Computed values

Compound & Symmetry & System & Theory & Remark & Result & experiment \\
\hline
Sn6S & P-31c & biaxially strained by +1% in the (0001) plane & rev-vdW-DF2 & doubtful & energy relative to the unstrained cell 1.279 meV/atom & - \\
PdCo & R-3m & - & revTPSS & not the ground state & volume 13 Å³/atom & - \\
monoclinic InGaO3 & C2/m & +3% biaxial strain in the (001) plane, other dimensions held & DFT (PBEsol) & - & mean distance to the nearest neighbour 1.927 Å; shortest distance from O to its first shell of neighbours 1.845 Å; longest distance from O to its first shell of neighbours 1.905 Å & - \\
SnSi3O8 & Immm & -1.5% biaxial strain in the (010) plane & r²SCAN+D3(BJ)-ATM & - & energy relative to the unstrained cell 8.838 meV/atom; mean in-plane stress, positive in tension -11.07 GPa & - \\
NbReMo2S8 & P-6m2 & - & DFT-LDA & - & density of states within about 0.4 eV of the Fermi level 0.402 states/eV per atom & - \\
Pb7SSe3Te3 & Cm & +3% shear strain between [100] and [010] & DFT (PBEsol) & doubtful: the cell's symmetry or starting geometry may have kept it from a lower structure & energy relative to the unstrained cell 1.273 meV/atom; shear stress 0.453 GPa & - \\
Fe3CoB4 & Imm2 & under uniaxial strain of +1% in the [100] direction & MACE-MPA-0 (machine-learned potential) & - & volume 8 Å³/atom & - \\
PtAu & R-3m & - & EAM (force field) & - & shear modulus (Hill average) 45.51 GPa; Young's modulus (Hill average) 125.7 GPa; elastic constant C11 239.6 GPa; elastic constant C12 130.4 GPa; elastic constant C13 138.2 GPa; elastic constant C33 295.5 GPa & - \\
ZnCdMg4O6 & Cm & - & DFT (PBE) & - & formation energy -1.8 eV/atom & - \\
LaCu2AlO4 & C2/m & at p = 10 GPa & revPBE+D3(BJ) & - & volume 13 Å³/atom & - \\
β-HgS & F-43m & - & LAK & - & shear modulus (Hill average) 15.05 GPa; Young's modulus (Hill average) 41.24 GPa; elastic constant C11 63.18 GPa; elastic constant C12 47.63 GPa; elastic constant C44 23.37 GPa; Poisson's ratio (Hill average) 0.370 & C11 = 81.3 GPa (cubic), C12 = 62.2 GPa (β, 300 K), C44 = 26.4 GPa (cubic) \\
In3AlP2As2 & R3m & -1.5% uniaxial strain along [1-100] & DFT (PBE) & doubtful: the gap is so narrow that the bands may be inverted & electron effective mass 0.03 m_e & - \\
ordered CsTa0.5Nb0.5O3 & P4/mmm & - & RPBE & - & formation energy -2.3 eV/atom & - \\
GeSb2S2Te2 & R3m & biaxially strained by +2% in the (0001) plane & rVV10 & without LO-TO splitting & highest zone-center phonon 213 cm-1 & - \\
Pb3Sn2Se2Te3 & I4mm & under uniaxial strain of +1.5% in the [110] direction & DFT (PBEsol) & doubtful: the gap is so narrow that the bands may be inverted & hole mass (harmonic mean over directions) 0.139 m_e & - \\
IrCu & P-1 & - & BLYP & - & density of states within about 0.2 eV of the Fermi level 1.233 states/eV per atom & - \\
ScGaAl2N4 & P-42m & - & PET-OMAD-S+D3(BJ) (machine-learned potential) & - & volume 11 Å³/atom & - \\
Ag2HgGe & F-43m & on the lattice of Ag2HgSn & revPBE & - & density of states within about 0.2 eV of the Fermi level 0.464 states/eV per atom; mean Fermi velocity 8.488 10⁵ m/s & - \\
ordered GeS0.2Se0.2Te0.6 & Cm & under uniaxial strain of +1% in the [010] direction & DFT (PBE) & - & longest distance from Se to its first shell of neighbours 2.706 Å; mean transverse strain -0.322 % & - \\
B4 MgSe & - & - & PET-MAD-S 1.6 (machine-learned potential) & without LO-TO splitting & highest zone-center phonon 296 cm-1 & - \\
PtCo3SiS2 & R-3m & - & DFT-LDA & doubtful: it includes the strain energy of another functional's geometry & formation energy -0.2 eV/atom & - \\
GeSe & P63mc & - & HSE06 hybrid DFT & - & calculated band gap 1.0 eV & GeSe (orthorhombic, Pnma): band gap = 1.16 eV \\
rutile SnO2 & P42/mnm & - & GW (G0W0@PBE) & - & calculated band gap 1.9 eV & band gap = 3.6 eV (300 K, optical) \\
Cs2HgGeBr6 & P4/mmm & biaxially strained by -3% in the (001) plane & SevenNet-l3i5 (machine-learned potential) & - & volume 35 Å³/atom & - \\
Fe3Co2 & C2/m & +2% biaxial strain in the (010) plane & DFT (PBE) & - & volume 12 Å³/atom & - \\
ordered KNaSi0.25Ge0.75As2 & C2 & biaxially strained by -2.4% in the (001) plane & DFT (PBE) & - & lattice constant a 9.202 Å; lattice constant b 12.62 Å; lattice constant c 9.741 Å; density 3.214 g/cm³; mean distance to the nearest neighbour 2.737 Å; shortest distance from As to its first shell of neighbours 2.398 Å & - \\
Mg3Cd5O8 & Pm & - & WC & doubtful: the gap is so narrow that the bands may be inverted & hole mass (harmonic mean over directions) 0.390 m_e & - \\
LiO4I & I41/a & - & SevenNet-0 (machine-learned potential) & - & bulk modulus 20 GPa & - \\
Zn3S2Te & P3m1 & - & optB88-vdW & - & formation energy -0.8 eV/atom & - \\
Sc2PtGa & Fm-3m & - & DFT-LDA & - & calculated band gap 0.0 eV & - \\
GeSi3 & P3m1 & at 2 GPa & DFT (PBEsol) & - & volume 20 Å³/atom & - \\
Se & Pm-3m & started as R-3m & r²SCAN+D4 & - & density of states within about 0.2 eV of the Fermi level 0.461 states/eV per atom; mean Fermi velocity 16.76 10⁵ m/s; energy relative to the Pm-3m structure 0.00 meV/atom & - \\